Simulation summary

With Stillinger-Weber (force field), we obtain for SSe₂Te₂Zn₅ (space group R3m) a compression modulus of 87 GPa. Calculations on 6H-SiC (space group P63mc) (started as P63mc (form 2)) with SevenNet-0 (machine-learned potential) yield a volume per atom of 10.5 Å3/atom. Measurements on it find a volume of 10.36 Å³/atom (6-layer polytype, diffraction). With MACE-MPA-0 (machine-learned potential), we obtain for calcite-type gallium borate a ΔE_f of -2.28 eV per atom. With PBE0@PBE, we obtain for Al₂LuO₆Y (space group P3̄m1) (ε_biax = +2% in the (101̄0) plane) a calculated electronic band gap of 6.04 eV. Calculations on cubic SrTiO3 (space group Pm-3m) (-1% uniaxial strain along [001]) with r2SCAN (remark: without LO-TO splitting) yield a highest phonon wavenumber at q = 0 (without LO–TO splitting) of 562 cm^-1. Experimentally, unstrained SrTiO3 (cubic perovskite, Pm-3m) has a highest zone-centre phonon of 546.1 cm⁻¹ (single crystal, 300 K, FTIR reflectivity). Calculations on Al6PAs5 (space group Pm) (-3% biaxial strain in the (001) plane) with PET-OMat-S (machine-learned potential) yield a strain-induced change in total energy of 21.00 meV atom⁻¹ and a mean biaxial stress (tension positive) of -5.128 GPa. Calculations on HfO₆Pb₂Ti (space group P4mm) with rev-vdW-DF2 (remark: doubtful) yield an effective mass of electrons of 1.04 mₑ. With PBE, we obtain for AlGeO₈SiTa (space group I4̄m2) a calculated E_g (direct) of 3.900 eV. With EAM (force field), we obtain for Co₆MoW (space group P6̄m2) (remark: without LO-TO splitting) a highest phonon wavenumber at q = 0 (without LO–TO splitting) of 294 cm^-1. Calculations on CdPdPtSb (space group P3m1) with PET-MAD-S 1.6 (machine-learned potential) yield a softest optical mode frequency at q = 0 (negative if unstable) of 102.3 cm^-1. With PBEsol, we obtain for a sheet of WS2 (+2% biaxial strain in its plane) a conduction band minimum below the vacuum level of 4.17 eV. Calculations on AsIn₂Sb (space group P4̄m2) with PET-MAD-S 1.6 (machine-learned potential) yield a ΔE_f of 0.00 eV per atom. With PBE+D3(BJ), we obtain for rubidium cadmium bromide (space group Pm3̄m) a compression modulus of 28 GPa. With r²SCAN+SOC, we obtain for rock-salt yttrium monoselenide (space group Fm3̄m) (ε_biax = +1.2% in the (001) plane) a volume per atom of 24.4 Å3/atom. Measurements on unstrained YSe (Fm-3m) find a volume of 23.76 Å³/atom (diffraction). Calculations on rock-salt hafnium carbide with optB88-vdW (remark: without LO-TO splitting) yield a highest phonon wavenumber at q = 0 (without LO–TO splitting) of 408 cm^-1. Calculations on Al₆As₆InP (space group Imm2) with PBE yield a volume per atom of 23.9 Å3/atom. With PBE, we obtain for Mn₂SiTm (space group P6₃/mmc) a ΔE_f of -0.34 eV per atom. With LDA, we obtain for BaClF (space group F4̄3m) a softest optical mode frequency at q = 0 (negative if unstable) of 102.1 cm^-1. With SCAN, we obtain for Hf₂NiPtSi₂ (space group P2₁/m) (remark: doubtful: it includes the strain energy of another functional's geometry) a ΔE_f of -1.09 eV per atom. With LDA, we obtain for tin dioxide (space group P4₂/nmc) a volume per atom of 11.3 Å3/atom. Experiment gives SnO2 (P42/mnm) a volume of 11.92 Å³/atom (diffraction). With PBE, we obtain for N₄TaTi₂W (space group P3m1) an electronic DOS in a window of about ±0.2 eV centered on the Fermi energy of 0.402 states/eV per atom. With PBE+U, we obtain for CoF2 (space group P42/mnm) (on the lattice of MnF2) (remark: without LO-TO splitting) a highest phonon wavenumber at q = 0 (without LO–TO splitting) of 417 cm^-1. With HSE06@PBE, we obtain for S₅SeZn₆ (space group P4̄m2) (+4.5% [110] uniaxial strain) a calculated E_g (direct) of 2.962 eV. Calculations on an isolated sheet of SeTeW with PBE yield a harmonic mean of the directional hole effective masses of 0.448 mₑ.